Calculated properties

Calculations on Ba3HfTi2O9 (No. 123) (shear strain of +4.5% between the [100] and [001] directions) with DFT-PBEsol yield a mean distance to the closest neighbouring atom of 2.150 Å, a minimum first-shell distance around Ti of 1.951 Å and a maximum distance from Ti to its first-shell neighbors of 2.032 Å.
Calculations on AuPdSnBi (No. 156) with DFT-PBEsol yield a formation energy of -0.28 eV per atom.
Calculations on CsGa7 (No. 166) (+2% axial strain along [0001] at fixed cross-section) with PET-OMat-S (machine-learned potential) yield an E_strain of 2.022 meV per atom and an axial stress under uniaxial loading (tensile positive) of 1.261 GPa.
Calculations on W2MoSi6 (No. 21) with PET-OMAD-S (machine-learned potential) yield a softest optical mode frequency at q = 0 (negative if unstable) of 144.7 cm⁻¹.
With RPBE, we obtain for ordered Ta0.25Nb0.75N (No. 65) a near-Fermi-level density of states (DOS, window half-width ≈ 0.2 eV) of 0.463 states/eV per atom.
With DFT-PBEsol, we obtain for HfTi2O6 (No. 139) (in the HfSn2O6 lattice) a mean distance to the closest neighbouring atom of 2.188 Å and a mean distance between the titanium site and the 8 closest atoms of 2.184 Å.
With rSCAN, we obtain for B1 HfN a bulk elastic modulus of 294 GPa. Experimentally, it has a bulk modulus of 260 GPa.
Calculations on SiZr2TiO8 (C2/m) with DFT (r2SCAN) (remark: doubtful: it includes the strain energy of another functional's geometry) yield a formation energy of -3.30 eV per atom.
With SevenNet-l3i5+D3(BJ) (machine-learned potential), we obtain for wurtzite ZnS (hexagonal wurtzite as starting point) a bulk elastic modulus of 75 GPa. As measured, it has a bulk modulus of 76.4 GPa (single crystal).
Calculations on La2AlLuO6 (Pm) (+1.6% biaxial strain in the (001) plane) with DFT-PBE (remark: doubtful) yield a directionally averaged hole effective mass (harmonic mean) of 2.259 m_0.
With DFT-PBE, we obtain for Rb2PbO3 (No. 63) an atomic volume of 21.7 Å^3/atom. In the lab, Rb2PbO3 (Cmc21) shows a volume of 20.34 Å³/atom (diffraction).
With PET-OMat-S (machine-learned potential), we obtain for CdHgSnTe4 (I-4) a Hill-averaged shear modulus GH of 11.39 GPa, a Hill-averaged Young's modulus of 28.70 GPa, a C11 of 30.11 GPa, a C12 of 18.32 GPa, a C13 of 13.97 GPa and a C33 of 27.88 GPa.